TaMoCO (space group P3m1); RPBE; density of states within about 0.2 eV of the Fermi energy 0.518 states/eV per atom; Fermi velocity averaged over the Fermi surface 3.804 10⁵ m/s
BN (boron nitride) (space group F-43m); DFT-PBEsol; longitudinal wave speed c<sub>L</sub> in a polycrystal 16.04 km/s; speed of sound (shear waves, polycrystal) 10.52 km/s; Debye temperature Θ<sub>D</sub> from the average sound velocity 1901 K; vs measured: longitudinal speed of sound 16 km/s (zinc blende, orientational average, inelastic X-ray scattering), transverse speed of sound 10780 m/s (zincblende, orientational average, from measured elastic moduli), Debye temperature 1700 K (zincblende)
antifluorite potassium chloroplatinate; DFT (r2SCAN); crystal density 3.454 g/cm^3; average distance from each atom to its closest neighbor 2.581 Å; lattice parameter a 9.776 Å; average K-site bond length (12 nearest neighbors) 3.458 Å; vs measured: density 3.499 g/cm³, a = 9.755 Å (298 K, X-ray powder diffraction)
MoTaC<sub>2</sub> (space group R3m); DFT (r2SCAN); basal-plane resistivity scaling figure of merit (ρ<sub>0λ</sub>) 10.92 10⁻¹⁶ Ω m²; ρλ figure of merit for c-axis transport 8.622 10⁻¹⁶ Ω m²
MgTiSe3 (space group R-3); DFT-PBEsol; crystal density 4.739 g/cm^3; average distance from each atom to its closest neighbor 2.559 Å; lattice parameter a 6.478 Å; lattice parameter c 17.88 Å; average Se-site bond length (4 nearest neighbors) 2.616 Å
white tin (tin), +2% isotropic strain within the (001) plane; DFT-PBEsol; average volume per atom 27.6 Å3/atom; vs measured: unstrained Sn (I41/amd): volume 27.06 Å³/atom (298 K, diffraction)
B20 PtAl (space group P213); DFT-PBEsol; crystal density 12.78 g/cm^3; average distance from each atom to its closest neighbor 2.596 Å; lattice parameter a 4.868 Å; average Pt-site bond length (13 nearest neighbors) 2.791 Å; vs measured: density 12.8 g/cm³ (X-ray), a = 4.855 Å (B20)
ceria (cerium(IV) oxide) (space group Fm-3m); hybrid DFT (HSE06); theoretical min. direct gap 3.743 eV; vs measured: smallest direct gap 3.27 eV (cubic fluorite, powder, UV-vis absorption)